Computed values

Crystal, Space group, Case, experiment, Functional, Remark, Result
TiWAlC, P63mc, -, -, LDA, -, volume 13 Å^3/atom
Pb3CdTe4, R-3m, -, -, PBE, -, effective mass of electrons 0.13 m_0
CsCl-type CaPd, -, -, -, PBEsol, -, ΔHf -0.6 eV atom⁻¹
rock salt sodium bromide, Fm-3m, -1% uniaxial strain along [001], unstrained NaBr (Fm-3m): volume = 26.64 Å³/atom (diffraction), MACE-MPA-0 (machine-learned potential), -, volume 27 Å^3/atom
half-Heusler TiIrSb, -, -, -, LDA, without LO-TO splitting, highest Γ-point phonon frequency 234 1/cm
GeSi3, Fmm2, -1% uniaxial strain along [100], -, r2SCAN, -, volume 22 Å^3/atom
BaSrPd4As4, Cmmm, -, -, r2SCAN, doubtful: it includes the strain energy of another functional's geometry, SrPd2As2–BaPd2As2 mixing energy (I4/mmm endmembers as reference) 4.517 meV atom⁻¹
B2AsN, P-4m2, -, -, PBE, -, K0 193 GPa